[r2SCAN meta-GGA] sodium plumbite (space group C2/c), at the lattice parameters of Ag2PbO2: avg. NN distance rNN = 2.111 Å, Na-site bond length averaged over the 2 nearest neighbours = 2.105 Å
[r2SCAN meta-GGA] Ru2PtAg (space group P3m1), +3% biaxial strain in the (0001) plane, other dimensions held: avg. NN distance rNN = 2.706 Å, distance from silver to the closest atom in its first coordination shell = 2.829 Å, longest center-to-vertex distance in the Ag coordination polyhedron = 2.960 Å
[r2SCAN+D3(BJ)] Ga3SbAs2 (space group I-4m2): V/N = 24.4 Å³ per atom
[DFT (PBEsol)] Pb2MnNbSi2 (space group C2/m): calculated band-gap energy = 0.00 eV
[PBE+D3(BJ)] MgSnO2 (space group P4mm), external pressure of 3 GPa: calculated band-gap energy = 0.99 eV
[PBE+D3(BJ)] GaInSeTe (space group R3m): compression modulus = 27 GPa
[DFT-LDA] HgMgSe2 (space group P3m1): V/N = 27.4 Å³ per atom
[HSE06 hybrid DFT] lanthanum scandate (space group P3m1): calculated direct band gap = 5.443 eV [measured: LaScO3 (Pnma): band gap = 6.0 eV (onset of optical conductivity)]